Calculated properties

When monoclinic TiSiO4 [No. 5] (+1.5% uniaxial strain along [001]) is calculated with r²SCAN, the lattice constant a is 9.105 Å, the unit-cell parameter b is 5.145 Å, the cell parameter along the c axis is 9.189 Å, the crystallographic density D_x is 2.161 g/cm³, the mean nearest-neighbour distance is 1.693 Å and the shortest Si nearest-neighbour distance is 1.614 Å.
When orthorhombic Pb2ZrSnO6 [No. 44] is calculated with r²SCAN, the lattice constant a is 5.834 Å, the unit-cell parameter b is 8.248 Å, the cell parameter along the c axis is 5.940 Å, the crystallographic density D_x is 8.370 g/cm³ and the mean nearest-neighbour distance is 2.107 Å.
In experiments on GeSe (Fm-3m), a = 5.73 Å (high-temperature cubic B1). In experiments on GeSe (orthorhombic, Pnma), the density is 5.52 g/cm³. When rock-salt GeSe [No. 225] is calculated with GGA-PBEsol, the lattice constant a is 5.561 Å, the crystallographic density D_x is 5.855 g/cm³ and the mean nearest-neighbour distance is 2.780 Å.
We ran GGA-PBEsol on BaSrTi2O6 [P4/mmm] (-2.4% uniaxial strain along [110]) and found that its lattice constant a is 3.901 Å, its cell parameter along the c axis is 7.920 Å, its crystallographic density D_x is 5.745 g/cm³, its mean nearest-neighbour distance is 2.107 Å, its shortest O nearest-neighbour distance is 1.939 Å and its longest center-to-vertex distance in the O coordination polyhedron is 2.020 Å.
When rhombohedral Zn3InAlO6 [No. 160] is calculated with GGA-PBE, the lattice constant a is 3.295 Å, the cell parameter along the c axis is 41.89 Å, the crystallographic density D_x is 5.489 g/cm³ and the mean nearest-neighbour distance is 1.977 Å.
As measured, CsPbBr3 (Pnma) has a = 8.261 Å (powder XRD, on the paper's own axes). As measured, unstrained CsPbBr3 (orthorhombic, Pnma) has a density of 4.87 g/cm³ (300 K). When orthorhombic CsPbBr3 [Pnma] (-1% uniaxial strain along [100]) is calculated with r²SCAN, the lattice constant a is 9.750 Å, the unit-cell parameter b is 4.627 Å, the cell parameter along the c axis is 16.99 Å, the crystallographic density D_x is 5.024 g/cm³, the mean nearest-neighbour distance is 3.115 Å and the shortest Pb nearest-neighbour distance is 2.866 Å.
When In5Sb4Bi [Cm] is calculated with GGA-PBEsol, the lattice constant a is 8.030 Å, the unit-cell parameter b is 4.652 Å, the cell parameter along the c axis is 19.11 Å, the crystallographic density D_x is 5.967 g/cm³, the mean nearest-neighbour distance is 2.830 Å and the angle β between the conventional lattice vectors a and c is 98.02 °.
Experimentally, unstrained Bi2Te2Se (kawazulite, R-3m) has a density of 7.5 g/cm³. Experimentally, unstrained Bi2Te2Se (tetradymite type, R-3m) has a = 4.28, c = 29.86 Å (hexagonal axes). When rhombohedral Bi2Te2Se [No. 166] (-4.5% biaxial strain in the (0001) plane) is calculated with PBE+D3(BJ), the lattice constant a is 4.105 Å, the cell parameter along the c axis is 31.23 Å, the crystallographic density D_x is 8.224 g/cm³, the mean nearest-neighbour distance is 3.022 Å, the shortest Se nearest-neighbour distance is 3.049 Å and the longest center-to-vertex distance in the Se coordination polyhedron is 3.049 Å.
Measurements on HfSiO4 (tetragonal, I41/amd) at ambient pressure find a density of 7 g/cm³ (298 K). When tetragonal HfSiO4 [No. 115] (at 20 GPa) is calculated with GGA-PBE, the lattice constant a is 3.273 Å, the cell parameter along the c axis is 5.189 Å, the crystallographic density D_x is 8.083 g/cm³, the mean nearest-neighbour distance is 1.868 Å and the mean distance between the silicon site and the 4 closest atoms is 1.809 Å.
When orthorhombic ZrTa2Mn3Si6 [No. 71] is calculated with GGA-PBE, the lattice constant a is 5.080 Å, the unit-cell parameter b is 7.731 Å and the cell parameter along the c axis is 16.87 Å.
We ran rev-vdW-DF2 on LiSbO2 [P4mm] (-1.6% uniaxial strain along [110]) and found that its lattice constant a is 3.760 Å, its cell parameter along the c axis is 4.158 Å, its crystallographic density D_x is 4.541 g/cm³, its mean nearest-neighbour distance is 1.987 Å, its shortest Sb nearest-neighbour distance is 2.098 Å and its longest center-to-vertex distance in the Sb coordination polyhedron is 2.098 Å.
When monoclinic IrPt2Ni5Si8 [No. 6] (+2.4% biaxial strain in the (001) plane) is calculated with GGA-PBEsol, the lattice constant a is 7.980 Å, the unit-cell parameter b is 3.492 Å, the cell parameter along the c axis is 7.674 Å, the crystallographic density D_x is 8.582 g/cm³, the mean nearest-neighbour distance is 2.314 Å and the shortest Ni nearest-neighbour distance is 2.235 Å.
When Ca4HfN4 [P-1] (-2% biaxial strain in the (100) plane) is calculated with r²SCAN, the lattice constant a is 6.152 Å, the unit-cell parameter b is 5.987 Å, the cell parameter along the c axis is 9.082 Å, the crystallographic density D_x is 4.421 g/cm³, the mean nearest-neighbour distance is 2.210 Å and the shortest N nearest-neighbour distance is 2.029 Å.
When tetragonal Pb2ScTaO6 [No. 123] (at 2 GPa) is calculated with r²SCAN, the lattice constant a is 4.042 Å, the cell parameter along the c axis is 8.162 Å, the crystallographic density D_x is 9.167 g/cm³, the mean nearest-neighbour distance is 2.138 Å, the shortest Pb nearest-neighbour distance is 2.703 Å and the longest center-to-vertex distance in the Pb coordination polyhedron is 3.051 Å.
When PbSi2C3 [P3m1] (at 6 GPa) is calculated with GGA-PBEsol, the lattice constant a is 3.246 Å, the cell parameter along the c axis is 8.086 Å, the crystallographic density D_x is 6.737 g/cm³, the mean nearest-neighbour distance is 1.910 Å, the shortest C nearest-neighbour distance is 1.818 Å and the longest center-to-vertex distance in the C coordination polyhedron is 1.965 Å.
When orthorhombic HfTi4N5 [No. 71] is calculated with GGA-PBE, the lattice constant a is 3.054 Å, the unit-cell parameter b is 4.321 Å, the cell parameter along the c axis is 15.27 Å, the crystallographic density D_x is 7.253 g/cm³, the mean nearest-neighbour distance is 2.133 Å and the shortest N nearest-neighbour distance is 2.116 Å.
We ran GGA-PBEsol on monoclinic CrAlB3 [No. 8] and found that its lattice constant a is 7.312 Å, its unit-cell parameter b is 2.940 Å, its cell parameter along the c axis is 4.747 Å, its crystallographic density D_x is 4.136 g/cm³, its mean nearest-neighbour distance is 1.942 Å and its angle β between the conventional lattice vectors a and c is 118.7 °.
We ran GGA-PBEsol on Ga2AlN3 [Cm] (-1.5% uniaxial strain along [100]) and found that its lattice constant a is 11.45 Å, its unit-cell parameter b is 3.168 Å, its cell parameter along the c axis is 7.526 Å, its crystallographic density D_x is 5.254 g/cm³, its mean nearest-neighbour distance is 1.910 Å and its shortest Ga nearest-neighbour distance is 1.928 Å.
When unstrained Te (hexagonal, P3121) is measured, a = 4.45, c = 5.92 Å. When unstrained Te (hexagonal-rhombohedral, metallic, P3121) is measured, the density is 6.24 g/cm³. We ran PBE+D3(BJ) on t-Te (+0.5% uniaxial strain along [1-100]) and found that its lattice constant a is 4.329 Å, its cell parameter along the c axis is 5.966 Å, its crystallographic density D_x is 6.586 g/cm³ and its avg. transverse strain ε_T is -0.139 %.
When trigonal Hf2Zr4CB5 [No. 156] (-1% uniaxial strain along [0001]) is calculated with GGA-PBEsol, the lattice constant a is 3.391 Å, the cell parameter along the c axis is 16.64 Å, the crystallographic density D_x is 7.893 g/cm³, the mean nearest-neighbour distance is 2.382 Å, the shortest Hf nearest-neighbour distance is 2.329 Å and the longest center-to-vertex distance in the Hf coordination polyhedron is 2.439 Å.
We ran GGA-PBEsol on monoclinic HfNbTi2O8 [No. 8] (-0.8% biaxial strain in the (100) plane) and found that its lattice constant a is 12.52 Å, its unit-cell parameter b is 3.871 Å, its cell parameter along the c axis is 6.621 Å, its crystallographic density D_x is 5.351 g/cm³, its mean nearest-neighbour distance is 1.902 Å and its shortest Hf nearest-neighbour distance is 1.971 Å.
When monoclinic MgHfTa2O8 [No. 3] is calculated with GGA-PBE, the lattice constant a is 4.806 Å, the unit-cell parameter b is 5.762 Å, the cell parameter along the c axis is 5.131 Å, the crystallographic density D_x is 8.097 g/cm³, the mean nearest-neighbour distance is 1.970 Å and the angle β between the conventional lattice vectors a and c is 91.23 °.
We ran GGA-PBEsol on Cs2TiCl3Br3 [R3m] (at 1.5 GPa) and found that its lattice constant a is 7.164 Å, its cell parameter along the c axis is 17.44 Å, its crystallographic density D_x is 4.240 g/cm³, its mean nearest-neighbour distance is 2.659 Å, its shortest Br nearest-neighbour distance is 2.507 Å and its longest center-to-vertex distance in the Br coordination polyhedron is 2.507 Å.
In the lab, GaAs (cubic, F-43m) at ambient pressure shows a density of 5307 kg/m³ (single crystal). When SC16 GaAs (at 6 GPa) is calculated with r²SCAN, the lattice constant a is 6.791 Å, the crystallographic density D_x is 6.136 g/cm³, the mean nearest-neighbour distance is 2.393 Å, the shortest As nearest-neighbour distance is 2.393 Å, the longest center-to-vertex distance in the As coordination polyhedron is 2.444 Å and the change in cell volume is -7.214 %.